Calculated properties

cubic KAc₃GeTe₃ (space group I4₁32) / r²SCAN+rVV10 / G: 25 GPa / Young's modulus (Y): 61 GPa
orthorhombic Ti₇C₄Bi₃ (space group Immm) / GGA-PBEsol / G: 59 GPa / Young's modulus (Y): 146 GPa
Magnéli phase V₅O₉ (space group P-1) / r²SCAN / G: 97 GPa / Young's modulus (Y): 252 GPa
orthorhombic Zr₂Ge₃ (space group Pmmn) / r²SCAN / G: 74 GPa / Young's modulus (Y): 184 GPa
monoclinic Bi₁₂Te₁₇ (space group C2/m) / r²SCAN+rVV10 / G: 9 GPa / Young's modulus (Y): 22 GPa
orthorhombic BaMg₅Ge₃ (space group Pnma) / r²SCAN / G: 38 GPa / Young's modulus (Y): 90 GPa
tetragonal SrSiN₂ (space group I-42d) / r²SCAN / G: 77 GPa / Young's modulus (Y): 195 GPa
Cu15O8 (space group R-3m) / r²SCAN / G: 7 GPa / Young's modulus (Y): 19 GPa
triclinic Cs₃CuTi₂O₆ (space group P1) / r²SCAN / G: 9 GPa / Young's modulus (Y): 22 GPa
tetragonal TaTe₄ (space group P4/ncc) / r²SCAN / G: 24 GPa / Young's modulus (Y): 61 GPa
SrSc34O5N30 (space group I4/m) / r²SCAN / G: 158 GPa / Young's modulus (Y): 377 GPa
Cu2MgTiO4 (space group C2/c) / r²SCAN / G: 55 GPa / Young's modulus (Y): 147 GPa
triclinic LiGeSeS (space group P1) / r²SCAN+D4 / G: 12 GPa / Young's modulus (Y): 31 GPa
theta-CuAl₂ (space group I4/mcm) / GGA-PBEsol / G: 44 GPa / Young's modulus (Y): 116 GPa; vs experiment: shear modulus = 41.4 GPa (4.2 K, ultrasonic pulse-echo), Young's modulus = 105 GPa (body-centred tetragonal)
hexagonal HoAuO₂ (space group P6₃/mmc) / r²SCAN / G: 28 GPa / Young's modulus (Y): 79 GPa
tetragonal Zr₈O₇NS₈ (space group P-4m2) / r²SCAN / G: 84 GPa / Young's modulus (Y): 217 GPa
monoclinic La₂TeO₆ (space group P2₁) / r²SCAN / G: 44 GPa / Young's modulus (Y): 116 GPa
rhombohedral Cu₂Ti₈Se₁₆I (space group R3m) / r²SCAN+rVV10 / G: 12 GPa / Young's modulus (Y): 33 GPa
rhombohedral KZr₄N₅ (space group R-3m) / r²SCAN / G: 100 GPa / Young's modulus (Y): 251 GPa
cubic Ca₃GaO (space group Pm-3m) / GGA-PBEsol / G: 22 GPa / Young's modulus (Y): 59 GPa
tetragonal Sr₆Ge₂V₃O₁₆ (space group I4/mmm) / r²SCAN / G: 107 GPa / Young's modulus (Y): 266 GPa
tetragonal Ca₃BN₃ (space group P4/mmm) / r²SCAN / G: 31 GPa / Young's modulus (Y): 82 GPa
Al3BO6 (space group Pnma) / r²SCAN+rVV10 / G: 152 GPa / Young's modulus (Y): 374 GPa
monoclinic In₂V₃Cl₈ (space group C2/m) / r²SCAN+rVV10 / G: 7 GPa / Young's modulus (Y): 19 GPa